DFT results

With GGA-PBEsol, we obtain for CuO6WZr (P4_2nm) (biaxial ε∥ = +2%, (110) plane) a strain perpendicular to the (110) plane of -1.866 %.
Calculations on BInSb2 (P-4m2) (+3% uniaxial strain parallel to [001]) with r2SCAN meta-GGA yield a unit cell dimension a of 4.059 Å, a cell length c of 6.377 Å, a mass density of 5.836 g/cm3, an average nearest-neighbor distance of 2.495 Å, a shortest center-to-vertex distance in the B coordination polyhedron of 2.396 Å and a maximum first-shell bond length around boron of 2.396 Å.
Calculations on In2S3 (indium sulfide) (R-3m) (biaxial ε∥ = -1.5%, (0001) plane) with r2SCAN+rVV10 yield a volume of 22.1 Å³/atom. As measured, unstrained In2S3 (R-3c) has a volume of 21.83 Å³/atom (diffraction).
Calculations on LaAsO4 (lanthanum arsenate) (I4_1/amd) (at 16 GPa) with GW (G₀W₀@PBE) yield a theoretical minimum direct band gap of 7.120 eV.
With SevenNet-l3i5 (machine-learned potential), we obtain for HfO6RuSr2 (P4/mmm) (biaxial ε∥ = -1.5%, (110) plane) an E_strain of 6.802 meV per atom and a ⟨σ∥⟩ (tension positive) of -5.565 GPa.
Calculations on Sn3Si5 (Pm) with GGA-PBE yield a volume of 25.6 Å³/atom.
Calculations on F12K4MnPt (R-3m) with GGA-PBE yield a unit cell dimension a of 5.962 Å, a cell length c of 29.23 Å, a mass density of 3.512 g/cm3 and an average nearest-neighbor distance of 2.135 Å.
Calculations on Cl6Mg2Zn (C2/m) with DFT-LDA yield a theoretical electronic band gap of 4.34 eV.
Calculations on CrN (chromium nitride) (I4/mmm) (biaxial ε∥ = +1.2%, (001) plane) with DFT-LDA yield a net spin moment of 0.00 μ_B/atom.
With GW (G₀W₀@PBE), we obtain for h-boron nitride (biaxial ε∥ = +1.5%, (0001) plane) a theoretical electronic band gap of 4.77 eV. Experiment gives unstrained BN (hexagonal, P63/mmc) a band gap of 5.9 eV (direct).
Calculations on hcp lithium (-2% uniaxial strain parallel to [11-20]) with GGA-PBE (remark: without LO-TO splitting) yield an ω_max(Γ) of 300 cm⁻¹.
Calculations on LiOH (P21/m) with PBE0@PBE yield a theoretical electronic band gap of 7.16 eV.